DFT results

Ba₂Br₅ [Ibam], -1.5% biaxial strain in the (001) plane by HSE06 (remark: doubtful) → DOS within ~0.4 eV of EF 0.176 states/eV per atom
manganese diboride [P6₃/mmc] by HSE06 → DOS within ~0.4 eV of EF 0.244 states/eV per atom, DOS spin polarization near EF -13.61 %, largest atomic spin magnetic moment 3.222 Bohr magnetons; vs measured: MnB2 (P6/mmm): ordered moment = 2.6 μB (powder, for Mn, neutron diffraction)
TaVIr₆Al₄ [I4/mmm], +1.2% uniaxial strain along [001] by r²SCAN → DOS within ~0.4 eV of EF 0.348 states/eV per atom, strain energy 1.688 meV per atom, axial stress under uniaxial loading (tensile positive) 3.381 GPa
PtRh [R-3m] by r²SCAN → DOS within ~0.4 eV of EF 1.509 states/eV per atom, largest normal-mode wavenumber at the simulation cell's Brillouin-zone center 225.6 cm⁻¹
NbV2 [I41/amd] by LDA → DOS within ~0.4 eV of EF 1.306 states/eV per atom
Sr₂PtI [P2₁/m] by WC → DOS within ~0.4 eV of EF 0.406 states/eV per atom
Cu2SiTe3 [Cm] by optPBE-vdW → DOS within ~0.4 eV of EF 0.219 states/eV per atom
Y3LuGaB3 [Cm] by r²SCAN → DOS within ~0.4 eV of EF 0.602 states/eV per atom, largest normal-mode wavenumber at the simulation cell's Brillouin-zone center 644.5 cm⁻¹
Al2InP3 [P6322], -3.6% biaxial strain in the (10-10) plane, other dimensions held by GGA-PBEsol → DOS within ~0.4 eV of EF 0.267 states/eV per atom, strain energy 34.82 meV per atom, average in-plane stress (tensile positive) -9.786 GPa
PbGeSi [P1̄] by vdW-DF2 → DOS within ~0.4 eV of EF 0.136 states/eV per atom
Pt₃S₄Te₂ [C2/m] by rev-vdW-DF2 → DOS within ~0.4 eV of EF 0.204 states/eV per atom
Hf₂ZrTi₃N₆ [C2/m], +1.6% uniaxial strain along [100], other dimensions held by HSE03+SOC → DOS within ~0.4 eV of EF 0.338 states/eV per atom, strain energy 4.009 meV per atom, axial stress under uniaxial loading (tensile positive) 7.405 GPa
ZrVCoSi₂ [I4̄m2] by AM05 → DOS within ~0.4 eV of EF 0.896 states/eV per atom, DOS spin polarization near EF 13.43 %, largest atomic spin magnetic moment 1.037 Bohr magnetons
W3Pt6CoCu2 [Cmmm] by GGA-PBEsol → DOS within ~0.4 eV of EF 0.757 states/eV per atom, DOS spin polarization near EF -36.73 %, VRH shear modulus G 121.3 GPa, E_VRH 315.2 GPa, largest normal-mode wavenumber at the simulation cell's Brillouin-zone center 231.6 cm⁻¹, largest atomic spin magnetic moment 1.860 Bohr magnetons
CsKO₂Cl [Cm] by BEEF-vdW (remark: doubtful: the average over energy may be far from the value at the Fermi level itself, and can even change the other way) → DOS within ~0.4 eV of EF 1.086 states/eV per atom
Y₆P₃TeSe₂ [C2/m] by r²SCAN → DOS within ~0.4 eV of EF 0.334 states/eV per atom
zirconium monosulfide [Cmcm] by LDA → DOS within ~0.4 eV of EF 0.380 states/eV per atom
Ta₄SbAs₇ [P1] by GGA-PBEsol → DOS within ~0.4 eV of EF 0.140 states/eV per atom, ΔE_mix vs. C2/m TaAs₂ and C2/m TaSb₂ 19.04 meV per atom
Sr₄CoAu [P4/mmm] by HSEsol → DOS within ~0.4 eV of EF 0.800 states/eV per atom, largest atomic spin magnetic moment 2.060 Bohr magnetons
HfZr₃Ta₄N₄ [I4mm] by optB86b-vdW → DOS within ~0.4 eV of EF 0.450 states/eV per atom
SrYAl₃Ga [R3m] by GGA-PBEsol → DOS within ~0.4 eV of EF 0.525 states/eV per atom, VRH shear modulus G 48.03 GPa, E_VRH 116.2 GPa, largest normal-mode wavenumber at the simulation cell's Brillouin-zone center 346.9 cm⁻¹, ΔE_mix vs. F4̄3m SrYAl₄ and F4̄3m SrYGa₄ -7.182 meV per atom, VRH Poisson's ratio 0.210
SnC₄Si [P1] by HSE06 (remark: doubtful: the cells may differ in a second way, such as a distortion that only some of them made, so their differences needn't come from the stated change) → DOS within ~0.4 eV of EF 0.127 states/eV per atom
ErPdBi [F-43m] by PBEsol+SOC (remark: doubtful) → DOS within ~0.4 eV of EF 2.013 states/eV per atom
Pd₂Ni₄ZnCd₅ [I4/mmm], at 6 GPa by LDA (VWN) → DOS within ~0.4 eV of EF 0.406 states/eV per atom